- Nb5Cr in #65: WC density of states within about 0.2 eV of the Fermi level 1.270 states/eV per atom
- ScCu4Zn in F-43m: PBEsol density of states within about 0.2 eV of the Fermi level 0.511 states/eV per atom
- NbCoGa2 in P4/mmm, -3% uniaxial strain along [100], other dimensions held: HSE12s density of states within about 0.2 eV of the Fermi level 0.355 states/eV per atom, spin polarisation near the Fermi level -35.94 %, largest spin moment on one atom 1.785 μB
- Ca3Al in #123, on the lattice of Ca3Mg: HISS (remark: doubtful) density of states within about 0.2 eV of the Fermi level 1.001 states/eV per atom
- Pt2AgGa2 in #164: rev-vdW-DF2 density of states within about 0.2 eV of the Fermi level 0.342 states/eV per atom
- NbWRuC3 in #38: HISS density of states within about 0.2 eV of the Fermi level 0.166 states/eV per atom
- Ta5Mo in #65: HSE06 density of states within about 0.2 eV of the Fermi level 0.900 states/eV per atom
- TaAl in #187: LDA density of states within about 0.2 eV of the Fermi level 0.510 states/eV per atom, mean Fermi velocity 5.800 10⁵ m/s, shear modulus (Hill average) 92.12 GPa, Young's modulus (Hill average) 233.9 GPa, elastic constant C11 283.1 GPa, elastic constant C12 141.5 GPa
- Zr2N2Te in #194: LDA density of states within about 0.2 eV of the Fermi level 0.119 states/eV per atom
- ScIr3 in Pm-3m, on the lattice of TiIr3: HSE06 density of states within about 0.2 eV of the Fermi level 0.757 states/eV per atom, mean Fermi velocity 4.818 10⁵ m/s
- Y3Ir2Cu in P4/mmm: WC (remark: doubtful) density of states within about 0.2 eV of the Fermi level 0.568 states/eV per atom
- NiMoO3 in #148: r2SCAN+rVV10 density of states within about 0.2 eV of the Fermi level 0.295 states/eV per atom, spin polarisation near the Fermi level 76.84 %, largest spin moment on one atom 1.480 μB
- PbSiC in #44: vdW-DF-cx density of states within about 0.2 eV of the Fermi level 0.342 states/eV per atom
- W in Im-3m, +2.25% uniaxial strain along [110], other dimensions held: r²SCAN density of states within about 0.2 eV of the Fermi level 0.402 states/eV per atom, mean Fermi velocity 8.346 10⁵ m/s, Drude plasma energy (mean over directions) 7.263 eV, resistivity times mean free path, ρλ (mean over directions) 9.329 10⁻¹⁶ Ω m², energy relative to the unstrained cell 11.78 meV/atom, uniaxial stress, positive in tension 10.47 GPa; vs observed: W (Im-3m): product of resistivity and mean free path 10.1 10⁻¹⁶ Ω m² (film, by Fuchs' model, Fuchs-Sondheimer fit of resistivity against thickness); unstrained W (Im-3m): plasma energy 6.41 eV (Drude fit by eye to infrared optical constants)
- TiTaSi in #129: r²SCAN density of states within about 0.2 eV of the Fermi level 0.548 states/eV per atom, Drude plasma energy (mean over directions) 4.235 eV, Drude plasma energy (in the basal plane) 4.783 eV, Drude plasma energy (along c) 2.838 eV, resistivity times mean free path, ρλ (mean over directions) 14.24 10⁻¹⁶ Ω m², resistivity times mean free path, ρλ (in the basal plane) 12.05 10⁻¹⁶ Ω m²
- YSi (yttrium monosilicide) in #63, on the lattice of LuSi: LAK density of states within about 0.2 eV of the Fermi level 0.444 states/eV per atom, mean Fermi velocity 4.844 10⁵ m/s
- MgTiCu4 in #216: r2SCAN+SOC density of states within about 0.2 eV of the Fermi level 0.520 states/eV per atom
- hexagonal close-packed titanium, +1% uniaxial strain along [11-20], other dimensions held: PBEsol density of states within about 0.2 eV of the Fermi level 1.141 states/eV per atom, mean Fermi velocity 2.673 10⁵ m/s, energy relative to the unstrained cell 1.048 meV/atom, uniaxial stress, positive in tension 1.833 GPa
- YPdSi2 in #166, on the lattice of YPdGe2: r²SCAN density of states within about 0.2 eV of the Fermi level 0.348 states/eV per atom, mean Fermi velocity 6.420 10⁵ m/s, Drude plasma energy (mean over directions) 4.680 eV, Drude plasma energy (in the basal plane) 4.747 eV, Drude plasma energy (along c) 4.542 eV, resistivity times mean free path, ρλ (mean over directions) 15.64 10⁻¹⁶ Ω m²
- Au2Ga2S3Se in #160: r²SCAN density of states within about 0.2 eV of the Fermi level 0.283 states/eV per atom
- WMoSn in I4/mmm, -1% biaxial strain in the (001) plane: HSE12s density of states within about 0.2 eV of the Fermi level 0.219 states/eV per atom, energy relative to the unstrained cell 4.757 meV/atom, mean in-plane stress, positive in tension -3.901 GPa
- CaZrBi2 in #166, +1.2% uniaxial strain along [1-100]: r2SCAN+SOC density of states within about 0.2 eV of the Fermi level 0.262 states/eV per atom, mean Fermi velocity 5.164 10⁵ m/s
- Zr3VN4 in #25, on the lattice of Zr3TiN4: PBEsol density of states within about 0.2 eV of the Fermi level 0.503 states/eV per atom
- VSn in #166, on the lattice of SiSn: LDA+SOC density of states within about 0.2 eV of the Fermi level 1.584 states/eV per atom, largest spin moment on one atom 2.370 μB, largest orbital moment on one atom, in size 0.110 μB